Computed values

## Zn3S2Se in P3m1, (11-20) surface, 5.8 Å film
PBE0@PBE results
calculated minimum direct band gap: 4.154 eV

## GaAl2Bi3 in Imm2, (010) surface, 20.2 Å film
rev-vdW-DF2 results
IP: 4.39 eV

## BiSbTe₂Se in #160, sheet, 1 layer
r²SCAN+D3(BJ) results
remark: doubtful: it includes the strain energy of another functional's geometry
cleaving energy: 0.32 J/m2

## TaHfSe₃Te in #6
optB88-vdW results
N(E) within ~0.4 eV of EF: 0.418 states/eV per atom

## BN (boron nitride), neutral N-site vacancy in a sheet, 32-atom cell
DFT-r2SCAN results
total magnetic moment per cell: 1 μ_B
maximum site-projected spin moment: 0.101 μ_B

## HfGeSi4N8 in Pm
DFT-PBEsol results
remark: doubtful: the cell and its end members may not have kept one structure
ΔH_mix relative to GeSi₂N₄ (Pm) and HfSi₂N₄ (Pm): 17.61 meV atom⁻¹

## BiSbSe2Te, Si substituting for Sb in a sheet, 1 in 7
DFT (LDA) results
remark: doubtful
work function Φ: 4.88 eV

## SiO₂ (silica), (001) film, about 9 Å thick
PBE0@PBE results
electron affinity χ: 3.54 eV

## SrAs(101̄0) in #189, 7.1 Å film
PET-OMat-S (machine-learned potential) results
surface energy γ: 0.71 J/m2

## LiAlH₄ (lithium aluminum hydride) in #215, (110) face, 14.2 Å film
AM05 results
remark: doubtful: it includes the strain energy of another functional's geometry
surface energy γ: 0.15 J/m2

## TiN (titanium nitride) in #139
GFN1-xTB (tight binding) results
volume: 9.2 A^3/atom
measured: TiN (Fm-3m): volume = 9.49 Å³/atom (diffraction)

## MnPd2Li in Fm-3m, (110) surface, 4.3 Å film
DFT-r2SCAN results
DOS spin polarization near EF: -7.55 %
maximum site-projected spin moment: 4.163 μ_B

## wurtzite-derived magnesium germanium nitride(100), 5.6 Å film
DFT-PBE results
IP: 4.93 eV

## TiPBr in #156, C replacing P, 1 in 9
SevenNet-l3i5 (machine-learned potential) results
remark: doubtful: it includes the strain energy of another functional's geometry
ΔE_sub: 1.89 eV

## Mn₂SSe(112̄0) in #156, 4.0 Å film
vdW-DF2 results
remark: not the ground state
electron affinity χ: 4.77 eV

## Ga₄InP₄Sb in #8, neutral Ga-site vacancy (site 3 of 4), 30-atom cell
DFT-PBE results
remark: doubtful: the moment doesn't fit the electron count, so bands are partly filled on this k-mesh
calculated E_gap (HOMO-LUMO): 0.000 eV

## chalcopyrite copper indium telluride(110), 8.9 Å film
PBEsol+D3 results
electron affinity χ: 3.82 eV

## Hf₅CN₄ in #166
PW91 results
N(E) within ~0.4 eV of EF: 0.252 states/eV per atom

## Ca₂K₃SbO₆ in #70, neutral Ca-site vacancy, 24-atom cell, from the pure elements
DFT-PBEsol results
E_f: 8.69 eV

## tetragonal zirconia(100), 7.2 Å film
HSE06@PBE results
electron affinity χ: 1.71 eV
measured: ZrO2 (phase not stated): electron affinity = 2.5 eV

## Al₃Cu in #221
EAM (force field) results
volume: 13.7 A^3/atom

## Ga₃SeS₂ in #12
PBE+D3(BJ) results
volume: 22.6 A^3/atom

## Al₅Ag₂Co in #164, Ge replacing Al (next to 3 Ag and 9 Al), 1 in 20
PET-OMat-S (machine-learned potential) results
ΔE_sub: 0.37 eV

## wurtzite silicon carbide, Bi replacing Si, 1 in 18
DFT (LDA) results
remark: doubtful: it includes the strain energy of another functional's geometry
ΔE_sub: 6.33 eV